{"compound": "HfSeTe", "system": "2D slab, under +4.8% of biaxial strain in its plane", "method": "PBE", "remark": "doubtful", "IP [eV]": 5.09}
{"compound": "SnGeSi(001) surface", "space_group": "C2/m", "system": "10.6 Å film, hydrogen-capped", "method": "PBEsol", "IP [eV]": 4.65}
{"compound": "t-hafnium dioxide(100) surface", "system": "9.0 Å film", "method": "PBE", "IP [eV]": 5.04}
{"compound": "Bi2Te3", "space_group": "R-3m", "system": "sheet, 1 layer", "experiment": "Bi2Te3 (R-3m): ionisation energy 5.3 eV (photoemission threshold)", "method": "PBEsol+D3(BJ)", "IP [eV]": 5.24}
{"compound": "ordered SnPtS₁.₅Se₂.₅", "system": "2D slab", "method": "MS2", "remark": "doubtful", "IP [eV]": 6.18}
{"compound": "ordered In₀.₅Ga₀.₅Se₀.₅Te₀.₅", "space_group": "P3m1", "system": "2D slab, 2 layers", "method": "HSE06@PBE", "remark": "doubtful", "IP [eV]": 5.68}
{"compound": "CdZnSeTe", "space_group": "P3m1", "system": "(11-20) surface, 6.4 Å film", "method": "PBEsol", "IP [eV]": 5.57}
{"compound": "ScSbSe₂Te", "space_group": "R3m", "system": "2D slab, 2 layers", "method": "PBE+D3(BJ)", "remark": "doubtful", "IP [eV]": 6.01}
{"compound": "InGaNAs", "system": "(112̄0)-cut slab, about 7 Å thick (on the ordered crystal's own axes), with Sb for the outermost As", "method": "r²SCAN", "IP [eV]": 4.65}
{"compound": "NaSnN(112̄0) surface", "space_group": "P6₃mc", "system": "10.0 Å film", "method": "vdW-DF-C09", "IP [eV]": 3.26}
{"compound": "GeSe (germanium(II) selenide)", "system": "2D slab", "method": "HSE06@PBE", "IP [eV]": 4.38}
{"compound": "wurtzite cadmium(II) selenide(112̄0) surface", "space_group": "P6₃mc", "system": "8.6 Å film", "experiment": "CdSe (P63mc): ionisation energy 6.62 eV (photoemission)", "method": "LDA", "IP [eV]": 6.01}